Calculations on Li2O (Fm-3m) with DFT-PBEsol yield an electron effective mass m* of 0.51 m_e.
With MACE-MPA-0 (machine-learned potential), we obtain for Ce2RuAlO6 (P4/mmm) a modulus of rigidity (Hill average) of 65.65 GPa, a polycrystalline Young's modulus (Hill) of 177.3 GPa, a second-order elastic constant C11 of 272.6 GPa, a second-order elastic constant C12 of 185.0 GPa, a second-order elastic constant C13 of 129.6 GPa and a second-order elastic constant C33 of 339.7 GPa.
With DFT-PBE, we obtain for CrVO4 (Cmmm) a longest O–X distance (X = first-shell neighbor) of 1.947 Å.
With DFT-PBEsol, we obtain for PbCd2Te3 (Imm2) a formation energy per atom of -0.26 eV per atom.
Calculations on PtAg3 (Pm-3m, cubic) with DFT-PBEsol yield an atomic volume of 16.1 Å^3/atom.
Calculations on HfSSe (P3m1, trigonal) (uniaxial [11-20] strain of +1%) with PET-OMAD-S+D3(BJ) (machine-learned potential) yield a strain energy Es of 0.699 meV per atom and a stress along the uniaxial loading direction (positive for tension) of 1.086 GPa.
With DFT-PBE, we obtain for Fe2PI (R-3m) a DOS near EF (about ±0.2 eV) of 0.926 states/eV per atom, a mean magnitude of the group velocity on the Fermi surface of 2.012 10⁵ m/s, a spin polarization around the Fermi energy of -47.83 % and a maximum spin magnetic moment on a single atom of 0.992 Bohr magnetons.
Calculations on NaMn2Ga3O8 (Pmna, orthorhombic) with PBE+U yield an atomic volume of 11.2 Å^3/atom.
With SevenNet-0+D3(BJ) (machine-learned potential), we obtain for zinc aluminum sulfide (ZnAl2S4) (Fd-3m, cubic) an atomic volume of 17.7 Å^3/atom. In experiments on ZnAl2S4 (Fd-3m), the volume is 17.88 Å³/atom (diffraction).
Calculations on CaVS3 (P4mm, tetragonal) ((100)-layered antiferromagnetic order) with DFT (LDA) yield a maximum spin magnetic moment on a single atom of 0.000 Bohr magnetons.
Calculations on cupric selenide (CuSe) (F-43m, cubic) (at the lattice parameters of CuS) with PET-MAD-S 1.6 (machine-learned potential) yield a speed of sound (longitudinal, polycrystalline) of 5.016 km s⁻¹, a speed of sound (shear waves, polycrystal) of 0.807 km s⁻¹ and a θD^el of 106.3 K.
With DFT (LDA), we obtain for a two-dimensional structure of molybdenum(IV) telluride (MoTe2) a theoretical bandgap of 1.16 eV.